Computed values

| crystal | functional | remark | highest zone-center phonon [cm⁻¹] | lab value |
|---|---|---|---|---|
| alpha-germanium(IV) nitride | PBEsol | without LO-TO splitting | 876 | Ge3N4 (Fd-3m): highest zone-centre phonon = 856 cm⁻¹ (powder, Raman spectroscopy) |